DFT results

monoclinic AlGaO3 [#12], -0.75% biaxial strain in the (001) plane; PBE0@PBE; calculated smallest direct gap: 6.231 eV; vs observed: AlGaO3 (alloy, R-3c): band gap = 6.45 eV (film, XPS energy-loss onset)
LiNbO3 [C2/m], +1% uniaxial strain along [010]; PBE0@PBE; calculated smallest direct gap: 6.443 eV; vs observed: unstrained LiNbO3 (R3c): smallest direct gap = 4.0 eV (single crystal, 298 K, direct transition)